crystal, symmetry, case, observed, functional, volume [Å³ per atom]
α-Zr, P63/mmc, -, volume = 23.28 Å³/atom (diffraction), PBEsol, 22.5
GaBP2, P3m1, +3.6% biaxial strain in the (0001) plane, -, PBEsol, 16.6
LiF (lithium fluoride), "Fm3̄m, No. 225", -, volume = 8.17 Å³/atom (diffraction), PBE, 8.4
LuPd3, Pm-3m, -, volume = 16.35 Å³/atom (diffraction), r²SCAN, 16.7
RuNiSi₂ (ruthenium nickel silicide), "P4/mmm, No. 123", -, -, r²SCAN, 11.7
zinc-blende GaSb, -, -1.2% biaxial strain in the (001) plane, -, PBEsol, 28.1
Cs-In compound CsIn, "Fd3̄m, No. 227", -, -, optB88-vdW, 40.1
LuVSe₄ (lutetium vanadium selenide), "I4₁/amd, No. 141", -, -, PBE, 27.4
wurtzite CdSe, P63mc, -, volume = 28.05 Å³/atom (diffraction), PBE, 29.7
NaPCO, "R3m, No. 160", -, -, SevenNet-l3i5 (machine-learned potential), 22.2
stishovite (SiO₂), -, at 8 GPa, "SiO2 (P42/mnm) at ambient pressure: volume = 7.77 Å³/atom (300 K, diffraction)", PBEsol, 7.7
Sc-Pt-Au compound Sc₃Pt₂Au, "P3̄m1, No. 164", -, -, AM05, 17.8
zinc-blende AlP, "F4̄3m, No. 216", -, -, PBEsol, 20.4
rock-salt TiN, Fm-3m, at 4.5 GPa, TiN (Fm-3m) at ambient pressure: volume = 9.51 Å³/atom (diffraction), PW91, 9.4
Mg₃ZnO₄ (magnesium zinc oxide), "I4/mmm, No. 139", -, -, rigid-ion Morse (force field), 9.4
Ga-I, -, -, volume = 19.47 Å³/atom (diffraction), WC, 19.6
B2 RuAl, -, -, volume = 13.39 Å³/atom (diffraction), LDA, 13.0
Na2O, Fm-3m, -2% uniaxial strain along [001], unstrained Na2O (Fm-3m): volume = 14.25 Å³/atom (diffraction), LAK, 13.6
Al₂GaN₃ (aluminum gallium nitride), "I4/mmm, No. 139", -, -, PBEsol, 8.7
AlB2-type ZrB₂, -, -, volume = 10.18 Å³/atom (diffraction), PBEsol, 10.1
Heusler LuCu₂In, -, -, volume = 17.24 Å³/atom (diffraction), PBEsol, 16.8
B2 AuLu, "Pm3̄m, No. 221", -, volume = 21.35 Å³/atom (diffraction), MS2, 21.0
LiGaGe (lithium gallium germanide), "F4̄3m, No. 216", -, LiGaGe (P63mc): volume = 17.07 Å³/atom (diffraction), SCAN, 17.7
Mo-Al compound MoAl₂, "P6/mmm, No. 191", -, -, r2SCAN+SOC, 15.0
Cd₂ZnTe₃ (cadmium zinc telluride), "I4̄m2, No. 119", -, -, RPBE, 35.1
SrCaTe₂ (strontium calcium telluride), "P4/mmm, No. 123", -, -, LDA, 32.7
c-BN, -, -, volume = 5.91 Å³/atom (diffraction), PET-MAD-S 1.6 (machine-learned potential), 5.9
ZB GaAs, -, at 2 GPa, GaAs (F-43m) at ambient pressure: volume = 22.59 Å³/atom (diffraction), LDA, 21.8
zinc-blende ZnSe, F-43m, -2% uniaxial strain along [111], unstrained ZnSe (F-43m): volume = 22.76 Å³/atom (diffraction), MACE-MPA-0 (machine-learned potential), 23.5
B2 ScRu, Pm-3m, -, volume = 16.43 Å³/atom (diffraction), r²SCAN, 16.3
fcc Ir, Fm-3m, -3% biaxial strain in the (001) plane, unstrained Ir (Fm-3m): volume = 14.15 Å³/atom (diffraction), optB86b-vdW, 13.9
rock-salt SrS, Fm-3m, -0.5% uniaxial strain along [001], unstrained SrS (Fm-3m): volume = 27.27 Å³/atom (diffraction), PBEsol, 26.5